We ran HSE06 hybrid DFT on chalcopyrite BeSiAs2 in I-42d and found that its calculated E_gap is 1.7 eV.

When MoV3O6 in R32 is calculated with r²SCAN+rVV10, the calculated E_gap is 0.0 eV.

We ran HSE06 hybrid DFT on bismuth diselenide (BiSe2) in C2/m and found that its calculated E_gap is 1.2 eV.

When X1-erbium monosilicate is calculated with HSE06 hybrid DFT (remark: 4f levels left out), the calculated E_gap is 6.5 eV.

We ran r²SCANh on BaY2(SeO3)4 in P-1 and found that its calculated E_gap is 5.7 eV.

When chromium uranate (CrUO4) in Pbcn is calculated with HSE06 hybrid DFT, the calculated E_gap is 3.3 eV.

We ran r2SCAN meta-GGA on Zn3NiTi in P4/nmm and found that its calculated E_gap is 0.0 eV.

We ran DD-r²SCANH with spin-orbit coupling on cubic spinel zinc thioaluminate and found that its calculated E_gap is 3.9 eV. Experiment gives it a band gap of 3.42 eV (spinel).

We ran HSE06 hybrid DFT on AgSbTe in Pnma (remark: without spin-orbit coupling) and found that its calculated E_gap is 0.1 eV.

When bismuth titanium niobate (Bi3TiNbO9) in P2_1 is calculated with HSE06 hybrid DFT, the calculated E_gap is 3.9 eV. Experimentally, Bi3TiNbO9 (Cmc21) has a band gap of 3.1 eV.

When KHgP3O9 in P212121 is calculated with r²SCANh, the calculated E_gap is 4.7 eV.

When Ba2Mg2CuP3 in P63/mmc is calculated with an optimally tuned hybrid with spin-orbit coupling, the calculated E_gap is 1.1 eV.

When Bi2OSe2 in C2/m is calculated with HSE06 hybrid DFT, the calculated E_gap is 1.4 eV.

We ran HSE06 hybrid DFT on AgGa(SeO4)2 in C2/m and found that its calculated E_gap is 3.4 eV.

We ran r2SCAN meta-GGA on IrNdGe in Pnma (remark: 4f levels left out) and found that its calculated E_gap is 0.0 eV.

We ran HSE06 hybrid DFT on tetradymite (Bi2Te2S) and found that its calculated E_gap is 0.8 eV. As measured, it has a band gap of 0.22 eV (polycrystal, from the Seebeck coefficient against temperature).

When monoclinic MnSb2S4 is calculated with HSE06 hybrid DFT, the calculated E_gap is 1.8 eV. When MnSb2S4 (phase not stated) is measured, the band gap is 1.0 eV (600 to 750 K, thermal gap, electrical conductivity).

We ran r²SCAN+rVV10 on CaZn2Te3 in Cc and found that its calculated E_gap is 2.0 eV.

When Hg2GeSe4 in I-4 is calculated with HSE06 hybrid DFT, the calculated E_gap is 1.2 eV. When it is measured, the band gap is 1.17 eV (powder, UV-vis diffuse reflectance).

We ran DD-r²SCANH with spin-orbit coupling on Mg4ZnTe5 in R3m and found that its calculated E_gap is 2.8 eV.

We ran HSE06 hybrid DFT on SnPbTe2 in P4/mmm (remark: without spin-orbit coupling) and found that its calculated E_gap is 0.3 eV.

We ran DD-RSH-CAM on Sc2MgO4 in Fd-3m and found that its calculated E_gap is 7.6 eV.

When Mo2Ba3O9 in R-3c is calculated with HSE06 hybrid DFT, the calculated E_gap is 4.4 eV.

When Bi2W2O9 in Pbcn is calculated with r²SCANh, the calculated E_gap is 3.6 eV. Experiment gives Bi2W2O9 (aurivillius-like) a band gap of 3.0 eV.